monoclinic Lu₂NiCrO₆ (P2₁/c) / r²SCAN+U / volume 11 Å³/atom
YFeSc2O6 (P63/mmc) / r²SCAN+U / volume 15 Å³/atom
Cs4CuGaTe4 (P-1) / r²SCAN+rVV10 / volume 43 Å³/atom
CuNiFeS4 (C2/m) / r²SCAN+rVV10 / volume 17 Å³/atom
monoclinic BiRh₃S₆ (P2/c) / r²SCAN+rVV10 / volume 18 Å³/atom
SrMnFe3O7 (C2) / DFT-HSE06 / volume 13 Å³/atom
triclinic NiBSb₂ (P-1) / r²SCAN+rVV10 / volume 19 Å³/atom
CuMoF5 (P-1) / r²SCAN+U / volume 13 Å³/atom
tetragonal Sc₄MoN₄ (I4/mmm) / DFT-r2SCAN / volume 12 Å³/atom
Ti4CoIr (F-43m) / DFT-r2SCAN / volume 15 Å³/atom
hexagonal CrAs (P6₃/mmc) / r²SCAN+rVV10 / volume 17 Å³/atom; vs measured: CrAs (Pnma): volume = 15.57 Å³/atom (diffraction)
monoclinic BiMoO₄ (P2₁/c) / r²SCAN+rVV10 / volume 13 Å³/atom
VCuSi (P21/c) / DFT-r2SCAN / volume 12 Å³/atom
tetragonal Zr₆AlGe (P-4) / DFT-r2SCAN / volume 22 Å³/atom
tetragonal Nb₂MoTe₄ (I4/mmm) / r²SCAN+rVV10 / volume 24 Å³/atom
rhombohedral BaCa₂MnPHF₄ (R3m) / DFT-r2SCAN / volume 17 Å³/atom
AuGe2BO6 (P1) / DFT-r2SCAN / volume 11 Å³/atom
triclinic Sc₂MoN (P-1) / DFT-r2SCAN / volume 15 Å³/atom
orthorhombic Ca₄AuSb₃ (Pnma) / DFT-r2SCAN / volume 30 Å³/atom
Na15Sn4ReO18F2 (P-1) / r²SCAN+rVV10 / volume 12 Å³/atom
rhombohedral Ga₃MoO₆ (R-3) / r²SCAN+U / volume 10 Å³/atom
monoclinic PdCrSe₃ (P2₁/c) / r²SCAN+rVV10 / volume 19 Å³/atom
monoclinic LuZrO₃F (Pc) / DFT-r2SCAN / volume 12 Å³/atom
triclinic SrMo₂O₇ (P1) / DFT-r2SCAN / volume 14 Å³/atom